Calculations on ordered Mg₀.₂₅Cd₀.₇₅Te (No. 121) with LDA yield a calculated minimum direct band gap of 1.088 eV. With MACE-MPA-0 (machine-learned potential), we obtain for Ti₂HfMo₂ (No. 166) a volume of 17.2 Å³/atom. Calculations on AgSc₂AsSe₂ (No. 119) (lattice parameters set to AgGa₂AsSe₂ values) with r²SCAN+SOC yield a calculated minimum direct band gap of 1.346 eV. Calculations on Cd2MnSe3 (P63mc) with PBEsol (remark: not the ground state) yield a wavenumber of the lowest-lying optical phonon at the Brillouin zone centre (negative if imaginary) of 20.66 cm⁻¹. Calculations on ZnSnSe3 (R-3) with LDA (remark: doubtful: the gap is so narrow that the bands may be inverted) yield a CBM effective mass of 0.05 m_e. Calculations on Cs₂PbBrI₃ (No. 71) ((001) biaxial strain, ε∥ = +1.6%, ε⊥ = 0) with SCAN yield a calculated band gap Eg of 2.15 eV. With HSE06, we obtain for open-framework silicon (Si24) (+3.38% shear deformation between [010] and [001]) a calculated band gap Eg of 1.00 eV. Experimentally, unstrained Si (open-framework Si24, Cmcm) has a band gap of 1.3 eV (quasidirect). Calculations on 1T-vanadium diselenide (No. 164) (+0.8% isotropic strain within the (0001) plane) with r²SCAN+D3(BJ)+SOC yield a net magnetic moment μ of 0.36 μB/atom. With HSE06, we obtain for MgGaAlSeSTe₂ (No. 1) a calculated band gap Eg of 2.64 eV. Calculations on rubidium hydrosulfide (RbHS) (No. 36) (3 GPa) with DD-r²SCANH yield a calculated minimum direct band gap of 6.494 eV. Calculations on Ti3Mo2Zr3C8 (P3m1) with BEEF-vdW yield a formation enthalpy of -0.08 eV atom⁻¹. Calculations on C49 HfSi2 (Cmcm) with r2SCAN yield a volume of 16.2 Å³/atom. In experiments on HfSi2 (Cmcm), the volume is 16.23 Å³/atom (diffraction). With PBEsol, we obtain for Ca₂Rh (No. 225) (remark: without LO-TO splitting) a maximum zone-center phonon frequency (no LO-TO splitting) of 202 cm⁻¹. Calculations on ordered Sr₀.₂₅Ba₀.₇₅S (No. 166) with PBEsol yield a compression modulus of 48 GPa. With r²SCAN+rVV10, we obtain for RbFeTe2 (C2/c) a net magnetic moment μ of 0.00 μB/atom. Calculations on wurtzite BeO (P63mc) with PET-OMAD-S (machine-learned potential) yield a direction-averaged lattice contribution to the thermal conductivity at 300 K of 335.5 W/m·K, an in-plane (⊥ c) lattice thermal conductivity at 300 K of 339.1 W/m·K, a κph ∥ c at 300 K of 328.3 W/m·K and an average κL at 300 K (isotopically pure) of 342.0 W/m·K. Experiment gives it a thermal conductivity of 260 W/(m K) (ceramic, 293 K), a thermal conductivity of 370 W/(m K) (bromellite, in the basal plane) and a thermal conductivity of 250 W/(m K) (wurtzite, ceramic). With SCAN+rVV10, we obtain for B₃N₂P (No. 44) ((100) biaxial strain, ε∥ = -1.5%, ε⊥ = 0) a total energy per atom referenced to zero strain of 9.104 meV/atom and an average of the two in-plane principal stresses (tension taken as positive) of -12.61 GPa. Calculations on PtAsO₂F₆ (No. 65) with rev-vdW-DF2 (remark: doubtful: it includes the strain energy of another functional's geometry) yield a formation enthalpy of -1.08 eV atom⁻¹. Calculations on SrLa₂YRu (No. 123) with MACE-MPA-0 (machine-learned potential) yield a Voigt–Reuss–Hill shear modulus of 19.14 GPa, a Hill-averaged Young's modulus of 50.50 GPa, a c11 of 75.28 GPa, a c12 of 31.85 GPa, a c13 of 31.26 GPa and a c33 of 78.82 GPa. With HSE06, we obtain for TaV₃CN (No. 44) (lattice parameters set to TaMo₃CN values) a calculated band gap Eg of 0.00 eV. Calculations on Ca₂ZrFeO₆ (No. 225) with r2SCAN yield a volume of 12.2 Å³/atom. With HSE06, we obtain for Na2Zn2GeSn (P-6m2) a compression modulus of 38 GPa. With r2SCAN, we obtain for Cu₂CdSiSe₂Te₂ (No. 5) a calculated band gap Eg of 0.70 eV. Calculations on CaMg2H6 (P4/mmm) with r2SCAN yield a wavenumber of the lowest-lying optical phonon at the Brillouin zone centre (negative if imaginary) of 155.2 cm⁻¹, an average high-frequency dielectric constant of 3.527, an orientationally averaged refractive index in the long-wavelength limit of 1.878 and a linear birefringence (e-ray index minus o-ray index) of -0.115.